First-principles data

compound & symmetry & case & lab value & functional & remark & result \\
\hline
CoNiIn$_{2}$ & P4/mmm & - & - & PET-OMat-S (machine-learned potential) & - & E$_{f}$ 0.02 eV per atom \\
GaAl$_{2}$N$_{2}$P & P3m1 & - & - & r2SCAN & - & lattice parameter along the a axis 3.353 Å; c-axis lattice parameter 8.430 Å; volumetric mass density 3.696 g/cm^3; average nearest-neighbor distance 1.989 Å; minimum first-shell coordination distance d$_{min}$ of Ga 1.962 Å; longest Ga bond length in the first coordination shell 2.028 Å \\
NbVO5 & Pmn21 & +1.6% biaxial strain in the (001) plane & - & r2SCAN & - & longest V bond length in the first coordination shell 1.745 Å; lattice strain Δd/d$_{0}$ of the (001) planes -1.272 % \\
C49 zirconium disilicide & - & - & volume = 16.71 Å³/atom (diffraction) & PET-OMat-S (machine-learned potential) & - & V/N 16.8 Å^3/atom \\
zinc-blende ZnS & - & uniaxial [001] strain of -1% & - & vdW-DF3-opt1 & - & E(ε) − E(0) 0.424 meV/atom; uniaxial stress (+ tensile, − compressive) -0.553 GPa \\
ZrSiC2 & P63mc & -1.5% biaxial strain in the (0001) plane & - & r2SCAN & - & calculated smallest valence-to-conduction band gap at the same k-point 1.107 eV \\
Sr2IrZn & Cm & - & - & PBEsol & - & lattice parameter along the a axis 7.487 Å; unit-cell parameter b 4.318 Å; c-axis lattice parameter 8.214 Å; volumetric mass density 5.693 g/cm^3; average nearest-neighbor distance 2.825 Å; mean nearest-neighbour (NN) distance of zinc for a coordination number of 3 2.494 Å \\
BaNi$_{2}$Si$_{2}$N & I4/mmm & - & - & PBEsol & - & lowest optical-branch frequency at the BZ center (negative for an imaginary mode) 135.1 cm^-1 \\
1T-TaSe2 & P-3m1 & - & - & HSE06+D3(BJ) & - & lowest optical-branch frequency at the BZ center (negative for an imaginary mode) 165.4 cm^-1 \\
Ag$_{2}$CuPbTe$_{4}$ & I$\bar{4}$2m & - & - & PBEsol & - & electronic DOS in a window of about ±0.2 eV centered on the Fermi energy 0.518 states/eV per atom; VRH shear modulus G 10.71 GPa; Hill-averaged Young's modulus 29.93 GPa; single-crystal elastic constant C11 57.11 GPa; single-crystal elastic constant C12 43.32 GPa; single-crystal elastic constant C13 45.29 GPa \\
MnGa$_{4}$ & Im$\bar{3}$m & - & ordered moment = 0.8 μB (cubic PtHg4 type, for Mn, 1.5 K, neutron powder diffraction) & LDA+SOC & - & electronic DOS in a window of about ±0.4 eV centered on the Fermi energy 0.517 states/eV per atom; highest spin moment of any atom 0.896 Bohr magnetons; max. abs. orbital moment on a single atom 0.005 Bohr magnetons \\
BePb$_{2}$SnTe$_{4}$ & P2/m & - & - & AM05 & - & electronic DOS in a window of about ±0.2 eV centered on the Fermi energy 0.080 states/eV per atom \\
SnVAsO6 & P312 & - & - & PET-OMat-S (machine-learned potential) & not the ground state & lowest optical-branch frequency at the BZ center (negative for an imaginary mode) 163.6 cm^-1 \\
Ga$_{3}$NO$_{3}$ & R$\bar{3}$m & - & - & r2SCAN+rVV10 & - & V/N 10.2 Å^3/atom \\
TiZn$_{2}$Sb & P4/mmm & - & - & r2SCAN & - & ρλ along the c-axis 10.58 10⁻¹⁶ Ω m² \\
Ge$_{4}$Se$_{3}$S & Cm & - & - & r2SCAN & without LO-TO splitting & highest phonon wavenumber at q = 0 (without LO–TO splitting) 321 cm^-1 \\
MgSnPSb & I2$_{1}$2$_{1}$2$_{1}$ & - & - & PBEsol & - & E$_{f}$ -0.16 eV per atom \\
Cs$_{2}$AuGaH$_{6}$ & Cm & - & - & rMS-RPBEl & doubtful: it includes the strain energy of another functional's geometry & E$_{f}$ -0.14 eV per atom \\
Ta$_{2}$CrIr & P4/mmm & ε$_{biax}$ = -1.2% in the (001) plane & - & LAK & - & electronic DOS in a window of about ±0.2 eV centered on the Fermi energy 0.661 states/eV per atom; average Fermi velocity 3.835 10⁵ m/s; E(ε) − E(0) 5.444 meV/atom; mean biaxial stress (tension positive) -3.415 GPa \\
Hf$_{3}$ZrN$_{4}$ & P4/mmm & - & - & PBEsol & - & V/N 11.5 Å^3/atom \\
SnAs$_{2}$Se$_{4}$ & R$\bar{3}$m & - & - & rVV10 & - & VRH shear modulus G 26.64 GPa; Hill-averaged Young's modulus 66.67 GPa; single-crystal elastic constant C11 94.07 GPa; single-crystal elastic constant C12 28.43 GPa; single-crystal elastic constant C13 29.38 GPa; single-crystal elastic constant C33 53.50 GPa \\
Hf$_{3}$PtSe$_{8}$ & P$\bar{3}$m1 & - & - & BEEF-vdW & - & E$_{f}$ -1.08 eV per atom \\
Al$_{2}$AuZn$_{3}$ & R$\bar{3}$m & - & - & MACE-MPA-0 (machine-learned potential) & - & E$_{f}$ 0.03 eV per atom \\
MgSc2HfN4 & P2/m & +2% uniaxial strain along [100] & - & r2SCAN & doubtful: the gap is so narrow that the bands may be crossed or inverted & calculated smallest valence-to-conduction band gap at the same k-point 0.112 eV \\